compound; symmetry; case; method; remark; result; experiment
hexagonal BaVSe3; P63/mmc; -1.5% biaxial strain in the (0001) plane; DFT (PBE); -; "D(E) averaged from about 0.2 eV below to about 0.2 eV above EF 0.667 states/eV per atom; spin polarization around the Fermi energy 66.29 %; largest on-site spin moment 1.217 μB; strain energy Es 3.026 meV atom⁻¹; avg. in-plane stress (+ = tension) -1.244 GPa"; -
B2 CoAl; Pm-3m; -; DFT (LDA); -; "mass density 6.501 g/cm3; average nearest-neighbor distance 2.425 Å; unit cell dimension a 2.800 Å; mean Co-site bond distance (CN = 8) 2.425 Å"; density = 6.14 g/cm³ (B2, from lattice parameters), a = 2.86 Å
LiGaGe; P63mc; under biaxial strain of -2% in the (0001) plane; AM05; -; "strain energy Es 7.064 meV atom⁻¹; avg. in-plane stress (+ = tension) -3.469 GPa"; -
CuFeRh2F12; P-1; -; DFT (r2SCAN); doubtful: it includes the strain energy of another functional's geometry; formation enthalpy -2.0 eV per atom; -
CdHg5Te6; C2; -; MACE-MPA-0 (machine-learned potential); -; "polycrystalline shear modulus in the Voigt-Reuss-Hill approximation 10.37 GPa; VRH Young's modulus 26.76 GPa; Poisson's ratio (Voigt–Reuss–Hill average) 0.290; polycrystalline longitudinal sound velocity 2.122 km/s; transverse acoustic velocity vT in polycrystalline form 1.155 km/s; Debye temperature from elastic wave velocities 119.0 K"; -
LiLaPbP2; Pmmm; -; DFT (PBEsol); -; volume 21 A^3/atom; -
cubic germanium monosulfide; Fm-3m; pressure: 10 GPa; PET-OMAD-S (machine-learned potential); -; volume 17 A^3/atom; GeS (Pnma) at ambient pressure: volume = 20.54 Å³/atom (diffraction)
BaCa3; Fm-3m; -; DFT (r2SCAN); -; "polycrystalline longitudinal sound velocity 3.187 km/s; transverse acoustic velocity vT in polycrystalline form 1.793 km/s; Debye temperature from elastic wave velocities 164.4 K"; -
Co; Fm-3m; -; DFT (PBEsol); -; "elastic tensor component C44 169.2 GPa; largest on-site spin moment 1.669 μB; transverse acoustic velocity vT in polycrystalline form 3.592 km/s; Debye temperature from elastic wave velocities 544.9 K"; "C44 = 92 GPa (298 K), Debye temperature = 410 K (cubic); Co (P63/mmc): transverse speed of sound = 3000 m/s; Co (cubic close-packed (fcc), nanocrystalline, Fm-3m): ordered moment = 1.8 μB (film, 21.6 nm, for Co, 300 K, SQUID magnetometry)"
1T'-molybdenum ditelluride; -; uniaxial [010] strain of +1%, laterally clamped; rev-vdW-DF2; -; "D(E) averaged from about 0.4 eV below to about 0.4 eV above EF 0.385 states/eV per atom; strain energy Es 0.710 meV atom⁻¹; axial stress under uniaxial loading (tensile positive) 1.125 GPa"; -
HfTiB2; Pmc21; -; revPBE; -; D(E) averaged from about 0.2 eV below to about 0.2 eV above EF 0.505 states/eV per atom; -
Pd3Mg3Al2; Pmm2; -; DFT (r2SCAN); -; D(E) averaged from about 0.2 eV below to about 0.2 eV above EF 0.321 states/eV per atom; -
FeNi3Si2; P-3m1; -; LAK; -; net magnetic moment μ 0.4 Bohr magnetons per atom; -
wurtzite indium antimonide; P63mc; -; PET-OMAD-S (machine-learned potential); -; lowest zone-centre optic mode frequency (negative when imaginary) 33.81 cm-1; -
Au4SnSb; R3; pressure: 4 GPa; DFT (PBE); -; D(E) averaged from about 0.2 eV below to about 0.2 eV above EF 0.366 states/eV per atom; -
Al3PAs2; Imm2; uniaxial strain ∥ [010]: -0.5%; GFN1-xTB (tight binding); -; volume 21 A^3/atom; -